DFT results

BaNiTe2 (space group P4/nmm, tetragonal) / r2SCAN+rVV10 / density: 6.48 g/cc / E_coh per atom: 4.12 eV per atom / DOS at EF: 0.501 per eV per atom
NiAs-type platinum monobismuthide (space group P6_3/mmc, hexagonal) / anisotropic Eliashberg theory in PBEsol / critical temperature within the anisotropic Migdal–Eliashberg formalism: 0.6 K [measured: superconducting temperature 1.21 K (B8_1)]
NbV2Al (space group P42/mmc) / the learned potential PET-OMATPES, at its own relaxed structure and not DFT's / volume of the structure optimised with an ML potential alone: 15.29 Å³/atom / formation energy from geometry optimization with a machine learning interatomic potential alone: -0.128 eV per atom / energy above hull after MLIP-only relaxation: 95 meV/atom
P2ReSn2 (space group P-6m2, hexagonal) / DFT-PBEsol / net magnetization: 0.00 μB/atom
ZrBrCl2 (space group Cmcm) / rev-vdW-DF2 / calculated band gap: 0.00 eV
potassium tetrafluoroborate (space group P-42_1c, tetragonal) / DFT-r2SCAN (remark: without LO-TO splitting) / maximum zone-center phonon frequency (no LO-TO splitting): 1120 cm-1
defect chalcopyrite magnesium gallium selenide / r2SCAN+rVV10 / density: 4.54 g/cc / energy relative to competing phases: -8 meV/atom / E_coh per atom: 3.59 eV per atom
PdBi2 (space group I4/mmm) / DFT-r2SCAN / ρph(300 K) along the most conductive axis: 37.70 μΩ cm
cesium tetrafluoroborate (space group P4/n, tetragonal) / DFT-r2SCAN / atomic volume: 16.6 Å³/atom [measured: CsBF4 (Pnma): volume 18.14 Å³/atom (diffraction)]
GeKP (space group R3m, rhombohedral) / DFT-HSE06 / calculated band gap: 1.38 eV
CuIn2P5 (space group I-4) / DFT-HSE06 / calculated lowest direct bandgap: 1.22 eV
Nb5Pt3 (space group Pmn2_1, orthorhombic) / r2SCAN, from the Fermi surface / mean plasma frequency: 2.27 eV
α-PbO2-type titanium dioxide, temperature: 300 / Boltzmann equation in r2SCAN / avg. lattice thermal conductivity (LTC) at 300 K with the r2SCAN meta-GGA: 7.6 W/(m·K) / 300 K lattice thermal conductivity (LTC) in the lowest-κ direction from r2SCAN Boltzmann transport calculations: 5.44 W/(m·K) / r2SCAN Boltzmann-transport lattice thermal conductivity anisotropy (highest/lowest direction) at 300 K: 1.68 / ⟨Γ/ω⟩ (phonon BTE, r2SCAN, 300 K): 2.7 % / off-diagonal share of the lattice thermal conductivity at 300 K from r2SCAN Boltzmann transport: 10 % [measured: TiO2 (rutile, P42/mnm): thermal conductivity 6.7 W/(m K)]
Li4P2Zn (space group R-3m, rhombohedral) / a learned potential, at 300 K with vibrations, on a structure that the potential relaxed and DFT didn't / vibrationally corrected equilibrium volume at 300 K (machine learning interatomic potential): 14.51 Å³/atom
F6LaSc (space group R-3m, rhombohedral) / DFT-r2SCAN / formation energy per atom: -4.25 eV per atom
La2C2I (space group P-1) / DFT-r2SCAN / atomic volume: 24.3 Å³/atom